Computed values

We ran HISS on KSbS₂ (P3̄m1, trigonal) and found that its computed minimum direct band gap is 2.162 eV, its orientationally averaged effective hole mass (harmonic average) is 0.876 mₑ, its GH is 25.04 GPa, its E_VRH is 63.34 GPa, its C11 is 85.08 GPa and its C12 is 30.73 GPa. In the lab, KSbS2 (C2/c) shows a band gap of 1.67 eV (polycrystal, 300 K, database entry flagged as not calculated). When BaSr3Mg2SbAs3 (Cm) is calculated with DFT-r2SCAN, the E_f is -1.22 eV/atom.